Simulation summary

Calculations on ordered Sn0.2Si0.8C (space group I-4) with DFT-PBEsol (remark: without LO-TO splitting) yield a highest-frequency Γ mode without LO–TO splitting of 816 cm-1.

With DFT-PBE, we obtain for Sr2TiRuO6 (space group P4/mmm) (remark: doubtful) an electron spin polarization in an energy window around E_F of 20.78 % and a largest local spin magnetic moment μ_spin of 0.345 Bohr magnetons.

Calculations on ordered Mg0.75Zn0.25O (space group P4/mmm) (-1.5% [001] uniaxial strain) with DFT (LDA) yield a mean atomic volume of 9.1 Å^3/atom.

With PET-MAD-S 1.6 (machine-learned potential), we obtain for Ti3V2N5 (space group Immm) (-1.5% [100] uniaxial strain) a mean atomic volume of 9.1 Å^3/atom.

With DFT-PBE, we obtain for PdCuIr4 (space group P4/mmm) a mean atomic volume of 17.0 Å^3/atom.

In the lab, unstrained Mo3P (I-42m) shows a band gap of 0 eV (a metal, no gap). Calculations on Mo3P (space group I-42m) (-2.25% [001] uniaxial strain) with r²SCAN+D3(BJ)-ATM yield a theoretical band-gap energy of 0.00 eV.

With DFT (LDA), we obtain for Cd3In2O6 (space group R3m) a mean atomic volume of 14.5 Å^3/atom.

In experiments on CuCl (F-43m), the band gap is 3.31 eV. With hybrid DFT (HSE06), we obtain for beta-CuCl a theoretical band-gap energy of 2.37 eV.

Measurements on AlPO4 (P3121) find a volume of 12.86 Å³/atom (diffraction). Calculations on cristobalite-type AlPO4 (space group I-4) with MACE-MPA-0 (machine-learned potential) yield a mean atomic volume of 16.4 Å^3/atom.

In experiments on InSe (phase not stated), the bulk modulus is 24 GPa. With DFT-PBE, we obtain for InSe (space group Pnnm) a bulk elastic modulus of 18 GPa.

Calculations on ordered Cd0.5Hg0.5S0.5Se0.5 (space group P3m1) with RPBE+U (remark: without LO-TO splitting) yield a highest-frequency Γ mode without LO–TO splitting of 226 cm-1.

In experiments on K2SnCl6 (Fm-3m), the formation enthalpy is -1477 kJ/mol (298 K). With DFT (r2SCAN), we obtain for K2SnCl6 (space group Fm-3m) (remark: doubtful: it includes the strain energy of another functional's geometry) a heat of formation of -1.68 eV atom⁻¹.